Crystal & Space group & System & experimental value & Method & Result \\
\hline
Cs2RbAuGe4 & Pmmn & - & - & HSE06 hybrid DFT & calculated min. direct gap 1.39 eV \\
K2AuAs & Cmcm & - & - & r2SCAN meta-GGA & ΔEf -0.63 eV/atom \\
2H-barium manganite & P63/mmc & - & volume = 13.54 Å³/atom (diffraction) & r²SCAN+U & volume per atom 13.7 Å^3/atom \\
KAuCl3 & C2/m & - & - & HSEsol & calculated electronic band gap 2.00 eV \\
iron mononitride & F-43m & - & FeN (P63/mmc): bulk modulus = 185 GPa (single crystal, single-crystal synchrotron XRD in a diamond anvil cell) & r2SCAN meta-GGA & bulk elastic modulus 168 GPa \\
HoAu4 & I4/m & - & volume = 18.48 Å³/atom (diffraction) & vdW-DF3-opt2 & volume per atom 18.8 Å^3/atom \\
ThHfTe4 & P2/m & - & - & r²SCAN+rVV10 & calculated electronic band gap 0.65 eV \\
PaRu2OsB & P4/mmm & - & - & r2SCAN meta-GGA & calculated density 14.36 g cm⁻³; decomposition energy (negative if stable) -2 meV/atom; cohesive energy 7.22 eV/atom; N(EF) 0.30 per eV per atom \\
La2V2As2O3 & I4/mmm & - & - & r2SCAN meta-GGA & volume per atom 17.2 Å^3/atom \\
LaHSe & P63/mmc & - & - & HSEsol & magnetization M 0.00 μB per atom \\
HoScO2Br2 & P4mm & - & - & r²SCAN+rVV10 & ΔEf -3.16 eV/atom \\
AuSiAs & R3m & - & - & r²SCAN+rVV10 & ΔEf -0.06 eV/atom \\
WMoO6 & P1 & without spin polarization & - & r2SCAN meta-GGA & ΔEf -2.17 eV/atom \\
lanthanum fluoride & Pmmn & - & LaF3 (P-3c1): band gap = 11.2 eV (at an unstated temperature) & r2SCAN meta-GGA & calculated min. direct gap 6.28 eV \\
AgF4 & R-3 & - & - & DFT (PBE) & volume per atom 16.4 Å^3/atom \\
NbVOBr5 & P1 & - & - & r²SCAN+rVV10 & magnetization M 0.38 μB per atom \\